Simulation summary

[DFT (PBE)] Al4P3N (P-43m): empirically predicted hardness HV = 8.422 GPa, longitudinal wave velocity of the polycrystalline aggregate = 8.273 km s⁻¹, polycrystalline shear wave velocity = 4.737 km s⁻¹, elastic-constant Debye temperature TD = 598.5 K
[DFT (PBEsol)] (110)-oriented Ni₄MoTi surface (C2/m), 7.5 Å slab: density of electronic states g(E) within roughly 0.2 eV on either side of the Fermi level = 0.933 states/eV per atom
[GFN1-xTB (tight binding)] WNbS₄ (P-6m2), bismuth substitutional on sulfur (next to 3 Nb), substituted fraction x = 1/16: density of electronic states g(E) within roughly 0.4 eV on either side of the Fermi level = 0.538 states/eV per atom
[DFT (PBE)] costibite (cobalt antimony sulfide): atomic volume = 17.6 Å³ per atom [measured: volume = 17.15 Å³/atom (diffraction)]
[DFT (PBEsol)] Ti₃CN₂ (P-3m1), neutral hydrogen in an interstitial position, periodic cell with 48 atoms: density of electronic states g(E) within roughly 0.4 eV on either side of the Fermi level = 0.344 states/eV per atom
[r²SCAN+rVV10] (010)-oriented ordered W₀.₅Mo₀.₅ surface (Cmmm), 4.5 Å slab: density of electronic states g(E) within roughly 0.2 eV on either side of the Fermi level = 0.929 states/eV per atom
[DFT (PBEsol)] ordered AlTa₀.₅Nb₀.₅N₂O (P1), carbon substitutional on nitrogen (site 3 of 4), substituted fraction x = 1/12: net μ_spin per cell = 1 μ_B, highest spin moment of any atom = 0.349 μ_B
[DFT (PBE)] MgZnSSe (Pmm2), I substituting for Se, 1 in 8: energy of substitution = 1.86 eV
[WC] Co₅Fe (Cm): net magnetization = 1.73 Bohr magnetons per atom
[rigid-ion Morse (force field)] Ti₃Sr₂BaO₉ (P-3m1): atomic volume = 12.3 Å³ per atom
[hybrid DFT (HSE06)] Bi₂SnSe₂Te₂ (R3m) (remark: doubtful: the step to a band edge, which was taken from another method's bands, may not hold here): computed E_gap = 0.00 eV
[AM05] AlCuNb₂ (Pmmm), neutral niobium-on-copper antisite, periodic cell with 32 atoms: density of electronic states g(E) within roughly 0.4 eV on either side of the Fermi level = 0.646 states/eV per atom